DFT results

We ran DFT-HSE06 on Al2InN3 [P-3m1] (-0.8% strain applied along the [11-20] axis) and found that its theoretical band-gap energy is 3.85 eV.

We ran HISS on AgLiSe6Ta2 [R3] and found that its theoretical band-gap energy is 1.42 eV.

When HfS6SnZr [R3] (P = 2 GPa) is calculated with DSH, the theoretical band-gap energy is 1.28 eV.

We ran DFT-HSE06 on AlIrTiZn [F-43m] and found that its theoretical band-gap energy is 0.72 eV.

When CGe2Hf3Pt3 [I-4m2] (keeping the Ti3Pt3Ge2C lattice) is calculated with r2SCAN+rVV10, the theoretical band-gap energy is 0.46 eV.

When O3S [P21/c] (+2.25% (001) biaxial strain) is calculated with DD-RSH-CAM, the theoretical band-gap energy is 10.88 eV.

When CuH6IrK2 [P-3m1] ((0001) in-plane biaxial strain of +1%, no out-of-plane cell relaxation) is calculated with DFT-r2SCAN, the theoretical band-gap energy is 2.01 eV.

When AlRu [P213] (keeping the PtAl lattice) is calculated with HISS, the theoretical band-gap energy is 0.00 eV. When unstrained AlRu (Pm-3m) is measured, the band gap is 0 eV (metallic, no gap).

We ran r2SCAN0+SOC on AlGaIn4P2Sb4 [P1] and found that its theoretical band-gap energy is 1.62 eV.

When Cd2Ni3Si [R-3m] is calculated with DFT-HSE06, the theoretical band-gap energy is 0.00 eV.

We ran DFT-HSE06 on Cd2OTe [P3m1] (P = 1 GPa) and found that its theoretical band-gap energy is 0.00 eV.

When OSc6Sn2 [Fm-3m] is calculated with LAK, the theoretical band-gap energy is 0.00 eV.

When B2BaO6Pb [R-3] is calculated with v2-sregTM, the theoretical band-gap energy is 2.29 eV.

We ran DFT-PBEsol on Ge3Si5Sn2 [R3m] (P = 4 GPa) and found that its theoretical band-gap energy is 0.00 eV.

When AlCdF6 [R-3] is calculated with r2SCAN+SOC, the theoretical band-gap energy is 0.00 eV.

We ran r2SCAN+SOC on Ga2V2Y [I4/mmm] (P = 5 GPa) and found that its theoretical band-gap energy is 0.00 eV.

When InAl4Sb5 [Imm2] is calculated with r2SCANh, the theoretical band-gap energy is 1.75 eV.

When AlGa7S8 [P3m1] is calculated with r2SCAN+rVV10, the theoretical band-gap energy is 1.69 eV.

When At2Cs2Na2O [I4/mmm] is calculated with DFT-HSE06, the theoretical band-gap energy is 2.36 eV.

We ran DFT-PBEsol on AlCl6Cs2Li [Fm-3m] (P = 0.5 GPa) and found that its theoretical band-gap energy is 3.97 eV.

When MgCd3O4 [P-43m] (+0.75% uniaxial strain along [110]) is calculated with DFT-HSE06, the theoretical band-gap energy is 1.81 eV.

We ran DFT-r2SCAN on CV2 [P-3m1] and found that its theoretical band-gap energy is 0.00 eV. Experimentally, VC0.5 (alloy, orthorhombic, Pbcn) has a band gap of 0 eV (a metal, no gap).

We ran DFT-r2SCAN on Cr3FeMo2 [R-3m] (P = 12 GPa) and found that its theoretical band-gap energy is 0.00 eV.

We ran DFT-HSE06 on K2CaZn2Te4 [C2/m] and found that its theoretical band-gap energy is 2.14 eV.

When Si3Sn [P3m1] (P = 1 GPa) is calculated with r2SCANh, the theoretical band-gap energy is 0.55 eV.

We ran DFT-HSE06 on B2CuZr2 [Cmmm] (keeping the Ti2CuB2 lattice) and found that its theoretical band-gap energy is 0.00 eV.

We ran HLE16 on NSb [C2/m] and found that its theoretical band-gap energy is 1.74 eV.

We ran revTPSS on Ge4SSeTe2 [R3m] (P = 3 GPa) and found that its theoretical band-gap energy is 0.36 eV.

When SnZr3SSe7 [P3m1] is calculated with r2SCAN+rVV10, the theoretical band-gap energy is 0.64 eV.

When CuS7SnY3 [P63] (+1% (0001) biaxial strain) is calculated with HSE12s, the theoretical band-gap energy is 2.74 eV.

When N2TaTi2W [P4mm] is calculated with DFT-PBEsol, the theoretical band-gap energy is 0.00 eV.

We ran evGW@r2SCAN on cubic CdF2 (-0.75% strain applied along the [111] axis) and found that its theoretical band-gap energy is 6.92 eV. As measured, unstrained CdF2 (Fm-3m) has a band gap of 7.8 eV (an indirect gap, at an unstated temperature).